Simulation summary

Zr4CN3 [C2/m] was studied in PBE (remark: doubtful: it includes the strain energy of another functional's geometry), where its ΔEf equals -1.7 eV/atom.
Within PET-OMAD-S+D3(BJ) (machine-learned potential), InGaAlSb3 [P3m1] is found to have a ΔEf of 0.0 eV/atom.
YLuB₄C₄ [P4/m, tetragonal] was studied in TPSS, where its ΔEf equals -0.5 eV/atom.
Within PET-OMat-S (machine-learned potential), ZrMoS₄ [Pmmn, orthorhombic] (remark: doubtful: it includes the strain energy of another functional's geometry) is found to have a ΔEf of -1.0 eV/atom.
ordered GaP₀.₁₂₅As₀.₈₇₅ [Cm, monoclinic] was studied in MACE-MPA-0 (machine-learned potential), where its ΔEf equals -0.4 eV/atom.
Within PBEsol, h-TiAl₂ is found to have a ΔEf of -0.4 eV/atom.
BaFe₂PAs [I4mm, tetragonal] was studied in PBEsol, where its ΔEf equals -0.7 eV/atom.
When GeSb2Te4 (phase not stated) is measured, the formation enthalpy is -92 kJ/mol. GeSb2Te4 [R3m] was studied in r2SCAN+rVV10 (remark: doubtful: it includes the strain energy of another functional's geometry), where its ΔEf equals -0.1 eV/atom.
ordered Sc₀.₄In₀.₂Al₀.₄N [R-3m, rhombohedral] was studied in AM05 (remark: doubtful: it includes the strain energy of another functional's geometry), where its ΔEf equals -1.1 eV/atom.
Within PBE, CaAl₂PbSi [P3m1, trigonal] is found to have a ΔEf of -0.1 eV/atom.
Within PET-OMAD-S (machine-learned potential), ordered Hf₀.₅Ti₀.₅Si₂ [Amm2, orthorhombic] is found to have a ΔEf of -0.7 eV/atom.
K₄SbP₂ [Cmcm, orthorhombic] was studied in PBE+D3(BJ) (remark: doubtful: it includes the strain energy of another functional's geometry), where its ΔEf equals -0.4 eV/atom.
Within PBE+D3(BJ), ordered Ba₀.₇₅Sr₀.₂₅FCl [I4mm, tetragonal] (remark: doubtful: it includes the strain energy of another functional's geometry) is found to have a ΔEf of -3.4 eV/atom.
Within PET-OMAD-S (machine-learned potential), Zr₂OsCu [P4/mmm, tetragonal] is found to have a ΔEf of -0.3 eV/atom.
Within SevenNet-l3i5 (machine-learned potential), Pt5Cu3Al2 [C2/m] is found to have a ΔEf of -0.5 eV/atom.
Within PBE, ordered GaP₀.₅As₀.₂₅Sb₀.₂₅ [R3m, rhombohedral] is found to have a ΔEf of -0.3 eV/atom.
Within MACE-MPA-0 (machine-learned potential), ordered Si₀.₇₅Ge₀.₂₅O₂ [C2, monoclinic] is found to have a ΔEf of -2.7 eV/atom.
When ZnSiP2 (I-42d) is measured, the formation enthalpy is -123.9 kJ/mol. chalcopyrite-type ZnSiP₂ was studied in r2SCAN (remark: doubtful: it includes the strain energy of another functional's geometry), where its ΔEf equals -0.4 eV/atom.
ordered Ta₀.₅Nb₀.₅VO₅ [P1, triclinic] was studied in TPSS (remark: doubtful: it includes the strain energy of another functional's geometry), where its ΔEf equals -2.5 eV/atom.
Within PBE, CoCu₂Au₃In₆ [P2/m, monoclinic] is found to have a ΔEf of 0.0 eV/atom.
Within PET-OMAD-S (machine-learned potential), ordered InTe₀.₁₂₅Se₀.₁₂₅S₀.₇₅ [Cm, monoclinic] (remark: doubtful: it relaxed to a cell whose proportions differ from the given one's by over 8%) is found to have a ΔEf of -0.5 eV/atom.
Within MACE-MPA-0 (machine-learned potential), Ag₂ZnSnO₄ [C2/m, monoclinic] is found to have a ΔEf of -1.2 eV/atom.
Within PBE, In₄Ga₂PAs₅ [Cm, monoclinic] is found to have a ΔEf of -0.3 eV/atom.
Within r2SCAN+D4, ordered Sb₂S₀.₅Se₀.₅Te₂ [Pm, monoclinic] (remark: doubtful: it includes the strain energy of another functional's geometry) is found to have a ΔEf of -0.2 eV/atom.
NbBiCl [P3m1, trigonal] was studied in LDA, where its ΔEf equals -0.6 eV/atom.
Experimentally, TiS2 (P-3m1) has a formation enthalpy of -1.406 eV/atom (powder, thermochemical tables of Kubaschewski et al.). TiS₂ [I-42d, tetragonal] was studied in PBEsol, where its ΔEf equals -1.0 eV/atom.
Measurements on Ge3N4 (phase not stated) find a formation enthalpy of -15.1 kcal/mol (298 K). β-Ge₃N₄ was studied in revPBE (remark: doubtful: it includes the strain energy of another functional's geometry), where its ΔEf equals 0.2 eV/atom.
Within MACE-MPA-0 (machine-learned potential), Zn3CdTe4 [P63mc] is found to have a ΔEf of -0.5 eV/atom.
TiCoGe [P-62m] was studied in PBE, where its ΔEf equals -0.6 eV/atom.
rocksalt SnP was studied in SevenNet-0 (machine-learned potential), where its ΔEf equals 0.0 eV/atom.
A sheet of GaS [R3m] (1 layer) was studied in r2SCAN+D3(BJ) (remark: doubtful: it includes the strain energy of another functional's geometry), where its ΔEf equals -0.8 eV/atom.
ordered Hg₀.₄Zn₀.₆S₀.₈Se₀.₂ [R3m, rhombohedral] was studied in PBEsol, where its ΔEf equals -0.5 eV/atom.